{"compound": "Ni2SnSb", "space_group": "P-6m2", "system": "(11-20) surface, 7.8 Å film", "method": "HSE12s", "calculated band gap [eV]": 0.00}
{"compound": "B2CaF8", "space_group": "C2/m, #12", "method": "LDA", "calculated band gap [eV]": 7.90}
{"compound": "NbS8Zr3", "space_group": "R-3m, #166", "system": "sheet, layer count 1", "method": "r²SCAN", "calculated band gap [eV]": 0.00}
{"compound": "Al3Co4Fe(110) surface", "space_group": "P4/mmm, #123", "system": "4.0 Å thick film", "method": "PBEsol+SOC", "calculated band gap [eV]": 0.00}
{"compound": "CN2Zn", "space_group": "R-3m, #166", "method": "HSE06", "calculated band gap [eV]": 3.47, "measured": "CN2Zn (I-42d): band gap = 4.32 eV (indirect gap)"}
{"compound": "Mg3ZnBi2Sb2N8", "space_group": "P1", "method": "B3LYP", "calculated band gap [eV]": 2.06}
{"compound": "Li2CuPS4", "space_group": "Aem2", "method": "PBEsol", "calculated band gap [eV]": 1.93}
{"compound": "BF6K2(010) surface", "space_group": "Cm, #8", "system": "7.8 Å thick film", "method": "HSE06", "calculated band gap [eV]": 0.00}
{"compound": "C2InSc4Sn", "space_group": "P-6m2, #187", "method": "vdW-DF3-opt2", "calculated band gap [eV]": 0.00}
{"compound": "SrTl(110) surface", "space_group": "Pm-3m, #221", "system": "14.2 Å thick film", "method": "r²SCAN", "calculated band gap [eV]": 0.00}
{"compound": "CaPbZn", "system": "(10-10) film, approximately 12 Å thick, with In on the outermost Zn sites", "method": "HSE06", "calculated band gap [eV]": 0.00}
{"compound": "CrIr4MnTi6", "space_group": "Amm2, #38", "method": "HSEsol", "calculated band gap [eV]": 0.00}
{"compound": "In3MgSn2", "system": "(010) film, film thickness ~14 Å, plane indexed on the ordered lattice, Ge replacing the outermost Sn atoms", "method": "HSE06", "calculated band gap [eV]": 0.00}
{"compound": "AuCuIn", "space_group": "Imma, #74", "method": "PBEsol", "calculated band gap [eV]": 0.00}
{"compound": "CdLi8N4Zn", "space_group": "P2/m, #10", "method": "vdW-DF-C09", "calculated band gap [eV]": 0.74}
{"compound": "Ge7Nb10", "space_group": "P-31m, #162", "method": "HSE06", "calculated band gap [eV]": 0.00}
{"compound": "NaSSeY(11-20) surface", "space_group": "R3m, #160", "system": "6.0 Å thick film", "method": "PBEsol", "calculated band gap [eV]": 1.49}
{"compound": "PbSn5Te6", "space_group": "C2/m", "system": "(010) surface, 6.7 Å film", "method": "r²SCAN", "calculated band gap [eV]": 0.00}
{"compound": "AuGaMg2Sr(100) surface", "space_group": "I4mm, #107", "system": "8.9 Å thick film", "method": "r2SCAN+SOC", "calculated band gap [eV]": 0.00}
{"compound": "CaH4Rb2", "space_group": "I4/mmm, #139", "method": "revM06", "calculated band gap [eV]": 6.05}
{"compound": "IrZnZr2(100) surface", "space_group": "P21/m, #11", "system": "10.1 Å thick film", "method": "r²SCAN", "calculated band gap [eV]": 0.00}
{"compound": "Ba4Mg3", "space_group": "I4/mmm", "system": "(101) surface, 12.5 Å film", "method": "r²SCAN", "calculated band gap [eV]": 0.00}
{"compound": "BiTi2(100) surface", "space_group": "I4/mmm, #139", "system": "8.1 Å thick film", "method": "HISS", "calculated band gap [eV]": 0.00}
{"compound": "ClSSc", "space_group": "Pmmn, #59", "system": "sheet, 3 monolayers", "method": "TASK", "calculated band gap [eV]": 3.05}
{"compound": "FeNi8Pd6Pt", "space_group": "Cmmm, #65", "method": "HSE06", "calculated band gap [eV]": 0.00}
{"compound": "BaScAs", "space_group": "P4/nmm", "system": "(101) surface, 15.9 Å film", "method": "r²SCAN", "calculated band gap [eV]": 0.00}
{"compound": "BiPd4Pt4(100) surface", "space_group": "I4/mmm, #139", "system": "12.7 Å thick film", "method": "HISS", "calculated band gap [eV]": 0.00}
{"compound": "ScHfSn", "system": "(100) film, about 8 Å thick ({110} on the underlying tetragonal axes), with Lu for the outermost Sc", "method": "HSE12", "calculated band gap [eV]": 0.00}
{"compound": "Fe8Ge3SiZr2", "space_group": "Amm2, #38", "method": "HISS", "remark": "doubtful: the cell isn't fully relaxed", "calculated band gap [eV]": 0.00}
{"compound": "AgCoRu2(11-20) surface", "space_group": "P3m1, #156", "system": "6.7 Å thick film", "method": "PBEsol", "calculated band gap [eV]": 0.00}
{"compound": "ordered ZnS0.6Se0.4", "space_group": "C2, #5", "method": "HSE06", "calculated band gap [eV]": 3.02}
{"compound": "ordered Mg0.5Cd0.5S", "system": "(010) film, thickness ≈ 13 Å", "method": "HISS", "calculated band gap [eV]": 2.74}